{"compound": "Ag4Br3Cl", "space_group": "Pm-3m", "method": "GFN1-xTB (tight binding)", "lowest optical phonon at the zone centre (negative if imaginary) [cm⁻¹]": 19.35}
{"compound": "trigonal ZrSi5C6", "space_group": "P31m", "method": "PBE", "hole mass (harmonic mean over directions) [m_e]": 1.100, "shear modulus (Hill average) [GPa]": 124.7, "Young's modulus (Hill average) [GPa]": 308.9, "elastic constant C11 [GPa]": 373.7, "elastic constant C12 [GPa]": 136.6}
{"compound": "trigonal Ga2CS", "space_group": "P3m1", "system": "biaxial ε_∥ = +3%, (0001) plane", "method": "r2SCAN", "energy relative to the unstrained cell [meV/atom]": 23.45, "mean in-plane stress, positive in tension [GPa]": 7.323}
{"compound": "monoclinic HfZr2CN2", "space_group": "C2/m", "system": "biaxial ε_∥ = -0.5%, (001) plane", "method": "PBE", "calculated band gap [eV]": 0.00}
{"compound": "rhombohedral MgZnGaAl3O8", "space_group": "R3m", "system": "biaxial ε_∥ = +1.6%, (0001) plane", "method": "GLLB-SC", "calculated smallest direct gap [eV]": 6.429}
{"compound": "TiRuSi", "space_group": "Pnma", "system": "+4.5% shear strain between [001] and [010]", "method": "TPSS", "calculated band gap [eV]": 0.00}
{"compound": "hexagonal rubidium magnesium trifluoride", "space_group": "P63/mmc", "method": "PBEsol", "lattice constant a [Å]": 5.830, "lattice constant c [Å]": 14.23, "density [g/cm³]": 3.967, "mean distance to the nearest neighbour [Å]": 2.177, "shortest distance from Rb to its first shell of neighbours [Å]": 2.866, "longest distance from Rb to its first shell of neighbours [Å]": 3.043, "measured": "a = 5.837, c = 14.209 Å (6-layer polytype, single crystal, 301 K, single-crystal X-ray diffraction)"}
{"compound": "rhombohedral lanthanum lutetium oxide (LaLuO3)", "space_group": "R-3c", "method": "PBE", "hole mass (harmonic mean over directions) [m_e]": 0.876}
{"compound": "tetragonal indium gold oxide (InAuO)", "space_group": "P4/mmm", "method": "LDA", "remark": "doubtful: the cell is unstable against strain in DFT", "elastic constant C11 [GPa]": 117.3, "elastic constant C12 [GPa]": 135.2, "elastic constant C13 [GPa]": 93.63, "elastic constant C33 [GPa]": 134.1, "elastic constant C44 [GPa]": -2.19}
{"compound": "tetragonal Tl2ClBr", "space_group": "P4/mmm", "method": "WC", "elastic constant C33 [GPa]": 50.00, "elastic constant C44 [GPa]": 11.60, "Poisson's ratio (Hill average)": 0.322, "longitudinal speed of sound in a polycrystal [km/s]": 2.513, "transverse speed of sound in a polycrystal [km/s]": 1.288, "elastic Debye temperature [K]": 140.8}
{"compound": "YScGaN3", "space_group": "P3m1", "method": "MACE-MPA-0 (machine-learned potential)", "shear modulus (Hill average) [GPa]": 77.56, "Young's modulus (Hill average) [GPa]": 202.1, "elastic constant C11 [GPa]": 306.9, "elastic constant C12 [GPa]": 122.7, "elastic constant C13 [GPa]": 85.04, "elastic constant C33 [GPa]": 339.7}
{"compound": "rhombohedral Ir-Ag-Cd-Ga compound IrAgCd4Ga2", "space_group": "R3m", "method": "PBEsol", "volume [Å³ per atom]": 19.3}